rev-vdW-DF2 run on Nb2SSeTe2 (space group P3m1, #156), P3m1-ordered, unlike-pair fraction 31% finished: cell volume per atom = 23.8 Å³/atom
SevenNet-l3i5 (machine-learned potential) run on In5Ga3As8 (space group Pmm2) finished: cell volume per atom = 27.4 Å³/atom
DFT-PBEsol run on α-PbO2-type SnO2, -2.4% uniaxial deformation along [001] finished: cell volume per atom = 11.9 Å³/atom; vs experiment: unstrained SnO2 (P42/mnm): volume = 11.97 Å³/atom (diffraction)
DFT-HSE06 run on magnesium cadmium zinc selenide MgCdZn4Se6 (space group P3m1, #156) finished: cell volume per atom = 24.6 Å³/atom
PET-OMat-S (machine-learned potential) run on nickel manganese antimonide Ni2MnSb (space group Pm-3m, #221) finished: cell volume per atom = 14.4 Å³/atom; vs experiment: Ni2MnSb (Fm-3m): volume = 13.50 Å³/atom (diffraction)
r2SCAN+D3(BJ) run on YOI (space group R-3m, #166), under biaxial strain of +1.2% in the (0001) plane finished: cell volume per atom = 23.9 Å³/atom
DFT-PBEsol run on MgZrIrCo (space group P4/nmm) finished: cell volume per atom = 15.4 Å³/atom
DFT-HSE06 run on ruthenium cobalt nickel silicide RuCoNi2Si8 (space group R-3m, #166), at 3 gigapascals finished: cell volume per atom = 13.0 Å³/atom
DFT-PBEsol run on hafnium niobium tungsten carbide Hf2Nb2WC5 (space group R3m, #160) finished: cell volume per atom = 11.3 Å³/atom
DFT-PBEsol run on Ba3SrNi4O8 (space group Imm2), +1% uniaxial strain along [001] finished: cell volume per atom = 15.1 Å³/atom
DFT-HSE06 run on In3AlGaPAs4 (space group C2, #5), under biaxial strain of -4.5% in the (100) plane finished: cell volume per atom = 24.2 Å³/atom
MACE-MPA-0 (machine-learned potential) run on In2Al4N5As (space group P3m1, #156) finished: cell volume per atom = 13.9 Å³/atom
DFT-PBEsol run on NbMn2Ga (space group Fm-3m), spins alternating (110) planes finished: cell volume per atom = 13.0 Å³/atom
PET-OMat-S (machine-learned potential) run on Hf4TiV (space group Amm2) finished: cell volume per atom = 20.2 Å³/atom
DFT-r2SCAN run on cubic perovskite CsCdF3 (space group Pm-3m) finished: cell volume per atom = 18.1 Å³/atom
r2SCAN+rVV10 run on Ti4CuNi (space group P4/mmm), at 8 GPa finished: cell volume per atom = 14.0 Å³/atom
DFT-r2SCAN run on silver copper chloride AgCu2Cl4 (space group P-42m, #111), at 4 gigapascals finished: cell volume per atom = 20.7 Å³/atom
DFT-r2SCAN run on ZrW2NbC4 (space group C2/m), +0.8% biaxial strain in the (001) plane finished: cell volume per atom = 11.3 Å³/atom
DFT-PBEsol run on palladium germanide Pd2Ge (space group P6_3/mmc, #194) finished: cell volume per atom = 14.6 Å³/atom
DFT-PBEsol run on fluorite-type SiO2 (space group Fm-3m) finished: cell volume per atom = 7.8 Å³/atom; vs experiment: SiO2 (P3221): volume = 12.58 Å³/atom (298 K, diffraction)
DFT-HSE06 run on nickel carbide Ni3C (space group P6_322, #182), under biaxial strain of +1.5% in the (10-10) plane finished: cell volume per atom = 9.6 Å³/atom
PET-MAD-S 1.6 (machine-learned potential) run on Ti4NbMo3Fe4 (space group P2/m), at 16 GPa finished: cell volume per atom = 13.5 Å³/atom
DFT-PBEsol run on CdCu6In (space group P-6m2) finished: cell volume per atom = 13.5 Å³/atom
MACE-MPA-0 (machine-learned potential) run on ordered Sn0.5625Si0.4375 (space group P3m1, #156) finished: cell volume per atom = 28.4 Å³/atom
PET-OMat-S (machine-learned potential) run on uranium germanide UGe2 (space group Cmmm, #65), under biaxial strain of +3% in the (100) plane finished: cell volume per atom = 21.0 Å³/atom
rVV10 run on C2H18HgN2O12S2 (space group P-1), at 1 GPa (remark: doubtful: the cell isn't fully relaxed) finished: cell volume per atom = 9.0 Å³/atom
DFT-HSE06 run on barium strontium indium arsenide Ba2SrIn2As4 (space group C2/m, #12), under biaxial strain of +2.4% in the (001) plane finished: cell volume per atom = 31.3 Å³/atom
MACE-MPA-0 (machine-learned potential) run on Cd5HgSTe5 (space group Pmm2, #25) finished: cell volume per atom = 34.8 Å³/atom
DFT-PBEsol run on intermetallic TiNiCo6 (space group P4/mmm, #123), P4/mmm-ordered, unlike-pair fraction 67% finished: cell volume per atom = 10.8 Å³/atom
PET-OMAD-S (machine-learned potential) run on LaAuSbBi (space group Pmm2, #25) finished: cell volume per atom = 26.1 Å³/atom
DFT-PBEsol run on intermetallic Pd4CuIn (space group F-43m, #216) finished: cell volume per atom = 16.1 Å³/atom
DFT-r2SCAN run on Ni3Te4 (space group C2/m), at 4.5 GPa finished: cell volume per atom = 19.4 Å³/atom